Calculated properties

* Hf3Pd2Si3 (Cmcm): DFT (PBE) theoretical band gap 0.0 eV
* KSrFe4As4 (C2/m), +0.5% uniaxial strain along [001]: SevenNet-0 (machine-learned potential) volume 19 Å³ per atom
* 9R-BaGeO3: DFT (PBEsol) theoretical smallest direct gap 2.153 eV
* InAlO3 (Cm), on the lattice of GaAlO3: DFT (PBEsol) (remark: doubtful) hole mass (harmonic mean over directions) 1.666 m_e
* In3GaPSb3 (Pmm2): r2SCAN+rVV10 volume 31 Å³ per atom
* K2NiF4-type Sr2HfO4, +0.8% biaxial strain in the (100) plane: DFT (PBE) lattice constant c 12.93 Å, density 6.309 g/cm³, mean distance to the nearest neighbour 2.183 Å, shortest distance from Sr to its first shell of neighbours 2.441 Å, longest distance from Sr to its first shell of neighbours 2.441 Å, strain normal to the (100) plane -0.347 %
* Ge3N4 (P31c), -2% biaxial strain in the (0001) plane: r2SCAN meta-GGA strain normal to the (0001) plane 1.340 %
* KCrF3 (Pm-3m): DFT (PBEsol) volume 14 Å³ per atom [measured: KCrF3 (I4/mcm): volume 14.69 Å³/atom (diffraction)]